{"compound": "Na3BiCo2O6", "space_group": "C2/m", "method": "PBE+U", "average volume per atom [Å^3/atom]": 12.0}
{"compound": "Sc2GaBi3", "space_group": "P-6m2", "method": "PBE", "D(E) averaged from about 0.2 eV below to about 0.2 eV above EF [states/eV per atom]": 0.679}
{"compound": "AgSn3", "space_group": "Pm-3m", "method": "PBE", "lattice parameter along the a axis [angstrom]": 4.670, "calculated density [g/cm^3]": 7.566, "average nearest-neighbor distance [angstrom]": 3.302, "minimum distance from Sn to its nearest neighbors [angstrom]": 3.302, "longest Sn–X distance (X = first-shell neighbor) [angstrom]": 3.302}
{"compound": "TlGaSSe", "system": "two-dimensional crystal", "method": "revPBE", "remark": "doubtful", "CBM depth below vacuum [eV]": 4.32}
{"compound": "CdNiO2", "space_group": "R-3m", "system": "(0001)-plane biaxial strain: +1.2%", "method": "PBE", "calculated band-gap energy [eV]": 0.00}
{"compound": "W6PtAl", "space_group": "Pm-3", "system": "(001)-plane biaxial strain: +0.5%", "method": "LDA+SOC", "D(E) averaged from about 0.2 eV below to about 0.2 eV above EF [states/eV per atom]": 0.530}
{"compound": "Ge4Se3S", "space_group": "P-1", "method": "rev-vdW-DF2", "E_f [eV per atom]": -0.28}
{"compound": "CdBeSSe", "space_group": "P3m1", "method": "r2SCAN", "calculated band-gap energy [eV]": 1.55}
{"compound": "ordered Zr0.5Ti0.5O2", "space_group": "Pmmm", "system": "+2% [001] uniaxial strain", "method": "PET-MAD-S 1.6 (machine-learned potential)", "energy relative to the unstrained structure [meV/atom]": 5.336, "σ (uniaxial, tension positive) [GPa]": 7.253}
{"compound": "germanium carbide", "space_group": "P3m1", "system": "(0001)-plane biaxial strain: -3%", "method": "SevenNet-l3i5+D3(BJ) (machine-learned potential)", "average volume per atom [Å^3/atom]": 11.3}
{"compound": "ordered NiZr0.5Ti0.5O3", "space_group": "R3", "method": "rigid-ion Morse (force field)", "lowest ω_opt(Γ) (< 0 if imaginary) [1/cm]": 158.3}
{"compound": "Y2C2IBr", "system": "sheet, +2% uniaxial strain along a shortest lattice vector", "method": "CHGNet 0.3.0 (machine-learned potential)", "energy relative to the unstrained structure [meV/atom]": 0.645, "uniaxial stress as force per unit width (positive for tension) [N/m]": 0.439}
{"compound": "Li2ScTa", "space_group": "Pmm2", "system": "-0.75% uniaxial strain along [100]", "method": "r2SCAN", "remark": "doubtful: the average over energy may be far from the value at the Fermi level itself, and can even change the other way", "D(E) averaged from about 0.2 eV below to about 0.2 eV above EF [states/eV per atom]": 0.696}
{"compound": "Rb2GdAgCl6", "space_group": "Fm-3m", "method": "PBE+U", "lattice parameter along the a axis [angstrom]": 10.82}
{"compound": "sodium antimonide", "space_group": "Pmm2", "method": "PBEsol", "average volume per atom [Å^3/atom]": 27.7, "measured": "Na3Sb (P63/mmc): volume = 29.48 Å³/atom (diffraction)"}
{"compound": "ordered Sn0.5Ge0.5S", "space_group": "P21/m", "method": "PBE+SOC", "hole effective mass (harmonic mean over directions) [mₑ]": 0.436}